{"formula": "ilmenite-type LiTaO3", "xc": "PBE0", "theoretical VBM–CBM gap [eV]": 6.93, "expt.": "LiTaO3 (R3c): band gap 4.53 eV (powder, diffuse reflectance)"}
{"formula": "HgCdS2", "sg": "#31", "xc": "r²SCAN+rVV10", "volumetric mass density [g/cm³]": 6.37, "atomization energy per atom [eV atom⁻¹]": 2.51}
{"formula": "W2SBr2", "sg": "Cmcm", "xc": "r²SCAN+rVV10", "electron effective mass [mₑ]": 1.26}
{"formula": "chalcopyrite MnGeAs2", "xc": "r²SCAN", "largest atomic magnetic moment [μB]": 4.09, "magnetization [T]": 0.00, "ferromagnetic stabilization energy relative to the lowest competing magnetic order [meV per magnetic atom]": -127}